DFT results

According to DFT-r2SCAN, lithium metaborate (LiBO2) (P21/c, monoclinic) has a lattice parameter a of 5.826 Å, a unit-cell edge length b of 4.357 Å and a cell parameter along the c axis of 6.376 Å. Measurements on it find a = 5.853, b = 4.346 Å (monoclinic, infinite BO2 chains, single crystal, P2_1/c setting, single-crystal XRD, on the paper's own axes).
At the DFT-PBEsol level, Pd4GeSi (P-6) shows a lattice parameter a of 6.563 Å and a cell parameter along the c axis of 6.917 Å.
According to DFT-PBEsol, PtCdAl2 (P-3m1, trigonal) has a lattice parameter a of 4.102 Å, a cell parameter along the c axis of 5.401 Å, a ρ of 7.626 g/cm^3, an average nearest-neighbor distance of 2.566 Å and a shortest nearest-neighbor distance of 2.521 Å.
At the DFT-PBEsol level, In2PAs (P-4m2, tetragonal) shows a lattice parameter a of 4.231 Å and a cell parameter along the c axis of 5.970 Å.
At the DFT-PBEsol level, In substituting for Mo in MoC (P63/mmc) (1 in 18) shows a lattice parameter a of 2.912 Å, a cell parameter along the c axis of 5.665 Å, a ⟨d⟩ from the doped site to its 6 NNs of 2.313 Å and a relative variation of the volume per atom of 1.559 %.
According to DFT-PBE, Si-site B (B_Si) (4-fold site) in Sn2GeSi3N8 (Imm2, orthorhombic) (substituted fraction x = 1/6) has a lattice parameter a of 5.825 Å, a unit-cell edge length b of 6.040 Å, a cell parameter along the c axis of 8.327 Å, a ⟨d⟩ from the doped site to its 4 NNs of 1.872 Å and a relative variation of the volume per atom of 0.351 %.
According to DFT-r2SCAN, BaLiAgGeSe4 (I-4, tetragonal) has a lattice parameter a of 7.069 Å and a cell parameter along the c axis of 8.434 Å.
According to DFT-PBEsol, C-site B (B_C) in zinc blende tin carbide (F-43m, cubic) (doped with 6.25% boron) has a lattice parameter a of 5.047 Å, a ⟨d⟩ from the doped site to its 4 NNs of 2.204 Å and a relative variation of the volume per atom of 0.850 %.
According to DFT-PBEsol, TaNb2N3 (Cm, monoclinic) has a lattice parameter a of 7.649 Å, a unit-cell edge length b of 2.930 Å, a cell parameter along the c axis of 5.826 Å, a ρ of 10.64 g/cm^3, an average nearest-neighbor distance of 2.209 Å and a lattice angle β of the conventional cell of 102.2 degrees.
At the DFT-PBE level, C-site As (As_C) in Si2GeC (P63mc, hexagonal) (substituted fraction x = 1/8) shows a lattice parameter a of 3.567 Å, a cell parameter along the c axis of 11.89 Å, a ⟨d⟩ from the doped site to its 4 NNs of 2.445 Å and a relative variation of the volume per atom of 5.760 %.
At the DFT-r2SCAN level, Sb-site Si (Si_Sb) in In4P2AsSb (P-42m, tetragonal) (substituted fraction x = 1/4) shows a lattice parameter a of 6.080 Å, a cell parameter along the c axis of 6.098 Å, a ⟨d⟩ from the doped site to its 4 NNs of 2.551 Å and a relative variation of the volume per atom of -1.627 %.
At the DFT-PBE level, a nanosheet of WSSe shows a lattice parameter a of 3.252 Å, a unit-cell edge length b of 16.87 Å and an out-of-plane distance between the outermost atoms of 3.436 Å.
At the DFT-PBE level, Si substituting for Sb in Al4Sb3P (P-43m) (1 in 12) shows a lattice parameter a of 6.011 Å, a ⟨d⟩ from the doped site to its 4 NNs of 2.460 Å and a relative variation of the volume per atom of -1.627 %.
At the DFT-PBE level, InGaNAs (P3m1, trigonal) shows a lattice parameter a of 3.703 Å, a cell parameter along the c axis of 6.638 Å, a ρ of 5.761 g/cm^3, an average nearest-neighbor distance of 2.279 Å and a shortest nearest-neighbor distance of 2.188 Å.
According to DFT-r2SCAN, Nb-site Sb (Sb_Nb) in TaNbC2 (P-3m1, trigonal) (doped with 25% antimony) has a lattice parameter a of 3.719 Å, a cell parameter along the c axis of 9.050 Å, a ⟨d⟩ from the doped site to its 5 NNs of 2.245 Å and a relative variation of the volume per atom of 3.231 %.
According to DFT-PBE, Co-site Cu (Cu_Co) in PtCoO2 (R-3m, rhombohedral) (doped with 14.3% copper) has a lattice parameter a of 2.863 Å, a cell parameter along the c axis of 17.98 Å, a ⟨d⟩ from the doped site to its 6 NNs of 1.995 Å and a relative variation of the volume per atom of 0.999 %.